Simulation summary

Calculations on AlB2-type vanadium diboride (-2.4% biaxial strain parallel to (0001)) with PET-OMat-S (machine-learned potential) yield a volume of 7.6 Å³ per atom. When unstrained VB2 (P6/mmm) is measured, the volume is 7.93 Å³/atom (295 K, diffraction).
Calculations on trigonal Ta2Sn3S6Se4 (P3m1, No. 156) with rev-vdW-DF2 yield a volume of 22.6 Å³ per atom.
With SevenNet-l3i5 (machine-learned potential), we obtain for cubic tin ditelluride (SnTe2) (Fd-3m, No. 227) a volume of 35.5 Å³ per atom.
With LDA, we obtain for HgSnSeTe (R3m) a volume of 26.1 Å³ per atom.
With MACE-MPA-0 (machine-learned potential), we obtain for Zr2CoNiSb2 (P-4m2) a volume of 18.8 Å³ per atom.
With rigid-ion Morse (force field), we obtain for Ba3CaO4 (Cmmm) a volume of 18.8 Å³ per atom.
Calculations on trigonal Ti2N2Te (P-3m1, No. 164) with r²SCAN+D3(BJ) yield a volume of 14.1 Å³ per atom.
Calculations on orthorhombic Cu4Zn3 (Immm, No. 71) (under 5 GPa) with HSE yield a volume of 12.4 Å³ per atom.